Calculated properties

LDA run on YCr₂SiP in I4mm (remark: not the ground state) finished: calculated bandgap = 0.00 eV
HSE run on TiNb3C4 in Pm-3m (remark: without LO-TO splitting) finished: maximum zone-center phonon frequency (no LO-TO splitting) = 622 cm-1
PET-OMat-S (machine-learned potential) run on BaAu₅Zn in I-4m2 finished: c44 = 19.49 GPa, Voigt-Reuss-Hill Poisson ratio ν_VRH = 0.408
r²SCAN run on Sc6Zn2CO in Fm-3m finished: crystal density = 4.121 g/cm³, mean nearest-neighbor separation = 2.386 angstrom, cell parameter a = 8.839 angstrom, O–neighbour distance averaged over the 6 closest atoms = 2.221 angstrom, C–neighbour distance averaged over the 6 closest atoms = 2.199 angstrom
HSE run on Mg₂In in I4/mmm finished: mean Fermi velocity ⟨vF⟩ = 12.42 10⁵ m/s
LDA run on AlCu in Cmcm, lattice fixed to that of SnCu finished: density of states within about 0.2 eV of the Fermi energy = 0.437 states/eV per atom, mean Fermi velocity ⟨vF⟩ = 9.911 10⁵ m/s
r²SCAN run on TiCr₂SiC₄ in P3m1 finished: formation energy per atom = 0.13 eV/atom
r2SCANh run on MgZn2O3 in P3m1, +3% biaxial strain in the (0001) plane, other dimensions held finished: calculated minimum direct energy gap = 2.518 eV; vs lab value: MgZn2O3 (alloy, P63mc): band gap 3.99 eV (film, optical transmission)
HSE run on MoWFe6Si4 in I4/mmm finished: calculated bandgap = 0.00 eV
PET-MAD-S 1.6+D3(BJ) (machine-learned potential) run on InAl₃P₄ in R3m finished: volume = 21.5 Å³ per atom
HSE06+BSE run on SrLa2PbO6 in R-3 (remark: doubtful) finished: lowest direct exciton binding energy = 0.965 eV, energy of the first bright exciton = 3.854 eV, n at 589 nm including e–h interaction = 2.111
HSE run on Co₂RhNi₃Sc₆ in Immm finished: formation energy per atom = -0.50 eV/atom
r²SCAN run on cubic BaSnO₃ finished: volume = 14.1 Å³ per atom; vs lab value: volume 13.87 Å³/atom (diffraction)
TPSSh run on Al₂AsSb in R3m, +1% axial strain in the [0001] direction finished: calculated bandgap = 1.16 eV
MACE-MPA-0+D3(BJ) (machine-learned potential) run on Rb₂K₂Sr₃CaP₄ in Fmm2 finished: lowest ω_opt(Γ) (< 0 if imaginary) = 42.44 cm-1
PET-MAD-S 1.6 (machine-learned potential) run on Sc₂HfCu₂ in P-3m1 finished: volume = 19.3 Å³ per atom
HSE run on NaZnAsO₄ in I-4, -1% axial strain in the [100] direction finished: calculated minimum direct energy gap = 5.223 eV
GGA-PBEsol run on BaRaCaSeO₆ in F-43m finished: electron effective mass m* = 0.47 m0
PET-MAD-S 1.6 (machine-learned potential) run on SrThF₆ in Fm-3m finished: lowest ω_opt(Γ) (< 0 if imaginary) = -67.43 cm-1
r2SCAN+rVV10 run on PbCd₃TeSSe₂ in Cm (remark: doubtful: it includes the strain energy of another functional's geometry) finished: formation energy per atom = -0.59 eV/atom
r2SCAN-L run on Sr₂Si₃Al in P-6m2 (remark: doubtful) finished: density of states within about 0.2 eV of the Fermi energy = 0.442 states/eV per atom
PET-OMat-S (machine-learned potential) run on Cu₂CdTiS₂Se₂ in Fmm2 (remark: without LO-TO splitting) finished: maximum zone-center phonon frequency (no LO-TO splitting) = 384 cm-1
r²SCAN run on Mg₂In₂O₅ in R3m finished: volume = 12.9 Å³ per atom
PET-OMat-S (machine-learned potential) run on Cs3RbN6Cl2 in P4 finished: formation energy per atom = -0.84 eV/atom